Simulation summary

According to r²SCAN, BaMnGe (P4/nmm) (-1% biaxial strain in the (100) plane) (remark: doubtful: this method may have relaxed the cell to another structure than the given one) has a mean atomic volume of 31.5 A^3/atom. In the lab, unstrained BaMnGe (P4/nmm) shows a volume of 26.93 Å³/atom (diffraction).
At the HSE06 level, LaPdSn (P-6m2) shows a mean atomic volume of 25.1 A^3/atom.
At the optB86b-vdW level, Zr2As (P4/nmm) shows a density of states within about 0.2 eV of the Fermi energy of 0.607 states/eV per atom.
According to LDA, Ge2In2S5 (P-3m1) has a mean atomic volume of 20.2 A^3/atom.